Calculated properties

| formula | symmetry | system | functional | result | measured |
|---|---|---|---|---|---|
| KSbTe2 | I4/mcm | - | r2SCAN+rVV10 | crystal density 4.89 g cm⁻³; cohesive energy (E_coh) 2.69 eV per atom; electronic DOS g(EF) 0.054 per eV per atom | - |
| Ni2Cr2O7 | P-31m | - | r2SCAN+rVV10 | formation enthalpy -1.65 eV per atom | - |
| Sn2Mo3O8 | P3m1 | - | r2SCAN+rVV10 | crystal density 5.60 g cm⁻³; ΔE vs. competing phases 122 meV atom⁻¹; cohesive energy (E_coh) 5.49 eV per atom | - |
| Be10Al2C5N2 | R3m | pair: C N | PET-MAD, in a cluster expansion on structures that the potential relaxed and DFT didn't | fraction of antisite defects at 1000 K (ML potential cluster expansion) 0.0 %; chemical ordering energy from a cluster expansion fitted to a machine-learning potential 231 meV atom⁻¹ | - |
| vaterite-type YBO3 | C2/c | - | r²SCAN | magnetization M 0.00 Bohr magnetons per atom | - |
| ZrNiGa | P-62m | - | r²SCAN | crystal density 7.82 g cm⁻³; cohesive energy (E_coh) 5.09 eV per atom; electronic DOS g(EF) 0.29 per eV per atom | - |
| LiMoS2 | P-1 | - | r2SCAN+rVV10 | cell volume per atom 15.2 Å^3/atom | volume = 15.02 Å³/atom (diffraction) |
| OsOF2 | Cmc21 | - | r2SCAN+rVV10 | crystal density 8.50 g cm⁻³; ΔE vs. competing phases 89 meV atom⁻¹; cohesive energy (E_coh) 4.83 eV per atom | - |
| La2SeI4 | C2/m | - | r2SCAN+rVV10 | cell volume per atom 35.0 Å^3/atom | - |
| LiNiFe4O8 | R3m | - | r²SCAN | largest site-resolved magnetic moment 3.76 Bohr magnetons; saturation magnetization 0.90 T; absolute spin polarisation at the Fermi level 100 %; energy change from FM to the most stable non-FM ordering -174 meV per magnetic atom | - |
| Y3Cu2BeAl3 | P-62m | - | r²SCAN | shear modulus 56 GPa; Young's modulus E 139 GPa | - |
| LiCuMgS2 | P21/m | - | r2SCANh | computed min. direct gap 2.83 eV; crystal density 3.37 g cm⁻³; ΔE vs. competing phases 29 meV atom⁻¹ | - |
| TaNiB2 | Pnma | - | r²SCAN | shear modulus 189.5 GPa; Young's modulus E 468 GPa | - |
| L12 triiron aluminide | - | - | PBE | largest site-resolved magnetic moment 2.36 Bohr magnetons; saturation magnetization 1.65 T; absolute spin polarisation at the Fermi level 39 %; energy change from FM to the most stable non-FM ordering 120 meV per magnetic atom | Fe3Al (Fm-3m): saturation magnetisation = 1.4 T; Fe3Al (phase not stated): ordered moment = 1.46 μB (for Fe, Fe_A site, simple-cubic sublattice, neutron diffraction) |
| Ba2NiTcO6 | Fm-3m | - | r²SCAN | magnetization M 0.30 Bohr magnetons per atom | - |
| Dy2SiTe | Pm | - | r²SCAN | crystal density 7.32 g cm⁻³; ΔE vs. competing phases 44 meV atom⁻¹; electronic DOS g(EF) 0.18 per eV per atom | - |
| MoSbTe2 | P-3m1 | - | r2SCAN+D4 | crystal density 7.11 g cm⁻³; ΔE vs. competing phases 93 meV atom⁻¹; electronic DOS g(EF) 0.22 per eV per atom | - |
| La2RhAuSn2 | P21/m | - | r²SCAN | formation enthalpy -0.92 eV per atom | - |
| Na3Ba2SrP3 | P-62m | - | HSEsol | computed min. direct gap 0.85 eV; crystal density 3.52 g cm⁻³; ΔE vs. competing phases 198 meV atom⁻¹ | - |
| K2LiTlBi2 | Ibam | - | r²SCAN | magnetization M 0.00 Bohr magnetons per atom | - |
| LaCu6Si2 | Cmcm | no spin | r²SCAN | formation enthalpy -0.23 eV per atom | - |
| CsNbF3 | Pm-3m | - | r²SCAN | cell volume per atom 17.6 Å^3/atom | - |
| LiAlSiO4 | Pc | - | r²SCAN | r2SCAN electronic dielectric constant 2.44 | - |
| KAgO2 | Cmcm | - | HSE06 | B (HSE06) 34 GPa; elastic shear modulus μ at the HSE06 level 16 GPa; Young's modulus calculated with HSE06 43 GPa | - |